Computed values

compound  space group  system  theory  remark  volume [Å³/atom]  observed
Ba3Bi2O6  I4/mmm  -  PBEsol  -  19.0  -
ordered Hf0.25Zr0.25Ti0.5O2  Pm, No. 6  -  PBEsol  -  18.4  -
Rb2Se3  Cmc21, No. 36  -  PET-OMat-S (machine-learned potential)  -  35.9  volume = 34.02 Å³/atom (diffraction)
indium(I) oxide (In2O)  Pn-3m, No. 224  -  LDA  -  20.5  -
CdSiN2  P3m1  -  optB88-vdW  -  12.5  -
MnTiCa2O6  P4/mmm, No. 123  -  PET-OMat-S (machine-learned potential)  not the ground state  11.4  -
CuSn7O8  I4mm  -  PBE+D3(BJ)  -  17.0  -
ordered InTe0.5S0.5  Fmmm, No. 69  -0.5% (001) biaxial strain  PBEsol  -  27.9  -